Calculated properties

Crystal	Space group	Case	Functional	Remark	Result	observed
BiSc3Se2Te4	R3m	-	PBE+D3(BJ)	-	heat of formation -1.06 eV atom⁻¹	-
BeZnO2	P3m1	-	hybrid DFT (HSE06)	-	calculated min. direct gap 3.789 eV	-
Cd2SeTe	P3m1	-	DFT-PBEsol	-	cell volume per atom 30.9 Å^3/atom	-
Al4PAs3	Pmm2	-	RPBE	-	effective mass of electrons 0.32 m₀	-
Mg2H2O3	-	sheet	HSE06@PBE	-	calculated min. direct gap 4.229 eV	-
TaMoSeTe3	-	2D sheet, in-plane uniaxial ε = +1%, ⊥ shortest lattice translation	DFT-PBEsol	doubtful	workfunction 4.88 eV	-
fluorite-type CoSi2	Fm-3m	-0.5% (111) biaxial strain	DFT (r2SCAN)	-	a-axis lattice constant 5.302 Å; density 5.128 g cm⁻³; mean nearest-neighbor separation 2.294 Å; shortest center-to-vertex distance in the Co coordination polyhedron 2.294 Å; distance from Co to its farthest first-shell neighbor 2.301 Å; lattice strain perpendicular to the (111) planes 0.396 %	unstrained CoSi2 (CaF2 structure, Fm-3m): a = 5.356 Å (298 K); unstrained CoSi2 (cubic, Fm-3m): density 4.95 g/cm³
CsKCl2	Cmcm	-	DFT (r2SCAN)	-	density 2.812 g cm⁻³; mean nearest-neighbor separation 3.156 Å; a-axis lattice constant 4.337 Å; b lattice parameter 21.82 Å; lattice parameter c 6.064 Å; average nearest-neighbor distance at the 5-coordinate K site 3.049 Å	-
AgIn2Sn2	I4/mmm	-	PET-OMAD-S (machine-learned potential)	without LO-TO splitting	top zone-centre optical mode 113 cm^-1	-
PtRhNiAl3	P3m1	-	DFT-PBEsol	-	average DOS within approximately ±0.2 eV of the Fermi level 0.511 states/eV per atom; polarization-averaged intraband plasma energy 6.200 eV; Drude ħω_p (ab-plane component) 6.170 eV; c-axis unscreened plasma energy 6.258 eV; orientationally averaged ρλ figure of merit 8.713 10⁻¹⁶ Ω m²; ρλ figure of merit for basal-plane transport 8.854 10⁻¹⁶ Ω m²	-
In2PAs	R3m	+1.2% biaxial strain in the (11-20) plane	MACE-MPA-0 (machine-learned potential)	-	E_strained − E_unstrained 2.676 meV atom⁻¹; mean biaxial stress (tension positive) 1.260 GPa	-
CaPbHf2O6	P4/mmm	-	PW91	doubtful	directionally averaged hole effective mass (harmonic mean) 1.883 m₀	-
4H-Ge	-	-	GFN1-xTB (tight binding)	-	cell volume per atom 24.4 Å^3/atom	Ge (Fd-3m): volume 22.63 Å³/atom (diffraction)
GeHfO3	Amm2	-	DFT-PBEsol	-	directionally averaged hole effective mass (harmonic mean) 0.749 m₀	-
Cd4SSe2Te	P3m1	-	Stillinger-Weber (force field)	-	bulk modulus K 51 GPa	-
RbNa7Co2O6	C2/m	-	PBE+U	-	heat of formation -1.49 eV atom⁻¹	-